Na3Ga(PO4)2 (P-1): calculated and measured properties

Volume: calculated: DFT (r2SCAN) 12.12 Å³/atom | measured: 12.20 Å³/atom (293 K, diffraction)